When the (100) surface of LaRhGe3 (space group I4mm) (8.9 Å film) is calculated with optB88-vdW, the near-Fermi-level density of states (DOS, window half-width ≈ 0.2 eV) is 0.509 states/eV per atom.
When the VCoSi(1 1 0) surface (space group F-43m, No. 216) (9.5 Å thick film) is calculated with PBEsol, the work function φ is 4.53 eV.
When an In-on-Si substitution in ZrBeSi (space group P6_3/mmc, No. 194) (1 in every 8 substituted) is calculated with PBEsol, the substitution energy E_sub is 2.21 eV.
We ran PBEsol on a slab model of the (010) surface of PtNiSi2 (about 11 Å thick, orientation given in the ordered crystal's axes, with aluminum in place of the outermost silicon) and found that its avg. NN distance rNN is 2.344 angstrom, its vertical distance between the top and bottom atoms is 9.696 angstrom and its first-neighbor distance from a substitutional site to the film's host atoms is 2.336 angstrom.
We ran r2SCAN on a (110) film of FeCo (about 10 Å thick, with Ru for the outermost Co) and found that its work function φ is 5.06 eV.
We ran PBE on the In2CTe(11-20) surface (space group R3m, No. 160) (6.0 Å thick film) and found that its ionization potential is 4.64 eV.
We ran PBE on CsAlSO (space group Imma, No. 74) and found that its transverse wave speed cT in a polycrystalline solid is 2.745 km s⁻¹ and its elastic Debye temperature θD is 313.3 K.
We ran r2SCAN on willemite-II silicon nitride and found that its V/N is 9.6 Å3/atom. Experimentally, Si3N4 (P63/m) has a volume of 10.42 Å³/atom (diffraction).
When a Fe-on-Co substitution (site 4 of 4) in Co8GeSi7 (space group R3, No. 146) (1 in every 16 substituted) is calculated with MACE-MPA-0+D3(BJ) (machine-learned potential), the substitution energy E_sub is -0.06 eV.
When the vacancy-ordered double perovskite cesium tellurium chloride(1 1 1) surface (6.0 Å thick film) is calculated with SevenNet-l3i5 (machine-learned potential), the surface energy per unit area is 0.03 J/m2.
When Ta3SiC4 (space group P-43m) is calculated with MACE-MPA-0 (machine-learned potential), the bulk elastic modulus is 177 GPa.
We ran PBEsol on a neutral Cu-on-Ti antisite defect (next to 8 Al and 4 Ti) in Ti2CuAl (space group P4/mmm, No. 123) (32-site supercell) and found that its average nearest-neighbor outward relaxation at the defect site is -0.035 angstrom and its maximum host-atom displacement is 0.093 angstrom.